monoclinic diantimony trisulfide (Sb<sub>2</sub>S<sub>3</sub>) (space group P2<sub>1</sub>/c), temperature: 300 by HSE06+D3 → lattice part of the thermal conductivity parallel to c at 300 K (Boltzmann transport theory, HSE06 hybrid DFT) 3.19 W/(m·K); vs lab value: Sb2S3 (Pnma): thermal conductivity = 1.3 W/(m K) (300 K)
rhombohedral As<sub>2</sub>SeTe<sub>2</sub> (space group R-3m), temperature: 300 by HSE06+D3 → lattice part of the thermal conductivity parallel to c at 300 K (Boltzmann transport theory, HSE06 hybrid DFT) 0.80 W/(m·K)
monoclinic Na<sub>2</sub>O<sub>4</sub>PtZn (space group P2/c), temperature: 300 by HSE06 hybrid DFT → lattice part of the thermal conductivity parallel to c at 300 K (Boltzmann transport theory, HSE06 hybrid DFT) 9.27 W/(m·K), HSE06 gain in phonon thermal conductivity at 300 K on removing isotope scattering 0.6 %
tetragonal CdTe<sub>5</sub>Zn<sub>4</sub> (space group I-4), temperature: 300 by HSE06 hybrid DFT → lattice part of the thermal conductivity parallel to c at 300 K (Boltzmann transport theory, HSE06 hybrid DFT) 8.37 W/(m·K)
trigonal HfN<sub>2</sub>Zn (space group P3m1), temperature: 300 by HSE06 hybrid DFT → lattice part of the thermal conductivity parallel to c at 300 K (Boltzmann transport theory, HSE06 hybrid DFT) 9.11 W/(m·K)
hexagonal GaNO<sub>2</sub>Zn<sub>2</sub> (space group P6<sub>3</sub>mc), temperature: 300 by HSE06 hybrid DFT → lattice part of the thermal conductivity parallel to c at 300 K (Boltzmann transport theory, HSE06 hybrid DFT) 41.33 W/(m·K)
Ag2ZnSiS4 (space group Pc), temperature: 300 by HSE06 hybrid DFT → lattice part of the thermal conductivity parallel to c at 300 K (Boltzmann transport theory, HSE06 hybrid DFT) 0.86 W/(m·K)
thortveitite-type scandium pyrosilicate, temperature: 300 by HSE06 hybrid DFT → lattice part of the thermal conductivity parallel to c at 300 K (Boltzmann transport theory, HSE06 hybrid DFT) 11.64 W/(m·K); vs lab value: thermal conductivity = 9.3 W/(m K) (polycrystal, 295 K, steady-state thermoreflectance)
monoclinic NaO<sub>8</sub>Ta<sub>3</sub> (space group P2<sub>1</sub>/c), temperature: 300 by HSE06 hybrid DFT → lattice part of the thermal conductivity parallel to c at 300 K (Boltzmann transport theory, HSE06 hybrid DFT) 2.69 W/(m·K)
MgZn3O4 (space group Pmn21), temperature: 300 by HSE06 hybrid DFT → lattice part of the thermal conductivity parallel to c at 300 K (Boltzmann transport theory, HSE06 hybrid DFT) 34.35 W/(m·K)
orthorhombic LiN<sub>3</sub>Si<sub>2</sub> (space group Cmc2<sub>1</sub>), temperature: 300 by HSE06 hybrid DFT → lattice part of the thermal conductivity parallel to c at 300 K (Boltzmann transport theory, HSE06 hybrid DFT) 65.84 W/(m·K)
dolomite calcium magnesium dicarbonate (space group R-3), temperature: 300 by HSE06 hybrid DFT → lattice part of the thermal conductivity parallel to c at 300 K (Boltzmann transport theory, HSE06 hybrid DFT) 6.18 W/(m·K); vs lab value: thermal conductivity = 4.3 W/(m K) (dolomite, single crystal, along c, 298 K)
monoclinic calcium yttrium oxoborate (Ca<sub>4</sub>YO(BO<sub>3</sub>)<sub>3</sub>) (space group Cm), temperature: 300 by HSE06 hybrid DFT → lattice part of the thermal conductivity parallel to c at 300 K (Boltzmann transport theory, HSE06 hybrid DFT) 2.23 W/(m·K); vs lab value: thermal conductivity = 3.01 W/(m K) (single crystal, along Z, 293 K, along dielectric axis Z)
orthorhombic La<sub>2</sub>O<sub>5</sub>Ti (space group Cmcm), temperature: 300 by HSE06 hybrid DFT → lattice part of the thermal conductivity parallel to c at 300 K (Boltzmann transport theory, HSE06 hybrid DFT) 2.96 W/(m·K)
tetragonal AgAsIn<sub>2</sub>Te<sub>2</sub> (space group I-4m2), temperature: 300 by HSE06 hybrid DFT → lattice part of the thermal conductivity parallel to c at 300 K (Boltzmann transport theory, HSE06 hybrid DFT) 1.72 W/(m·K)
orthorhombic AlCdCuTe<sub>3</sub> (space group C222<sub>1</sub>), temperature: 300 by HSE06 hybrid DFT → lattice part of the thermal conductivity parallel to c at 300 K (Boltzmann transport theory, HSE06 hybrid DFT) 4.66 W/(m·K)